DFT results

NaFeF<sub>3</sub> [Cmcm], alternating spin-up and spin-down (001) planes; PBEsol; total magnetic moment per atom 0.00 μB/atom
Fe<sub>3</sub>Co [Pm-3m]; LAK; total magnetic moment per atom 2.56 μB/atom; vs measured: Fe3Co (phase not stated): saturation moment per atom = 2.5 μB (approximate peak value of Fe-Co alloys near this composition)
Heusler Co<sub>2</sub>FeSn [Fm-3m]; WC; total magnetic moment per atom 1.33 μB/atom; vs measured: Co2FeSn (Fm-3m): saturation moment per atom = 1.295 μB (film, 5 K, magnetometry)
CoAg [P3m1]; PBE; total magnetic moment per atom 0.84 μB/atom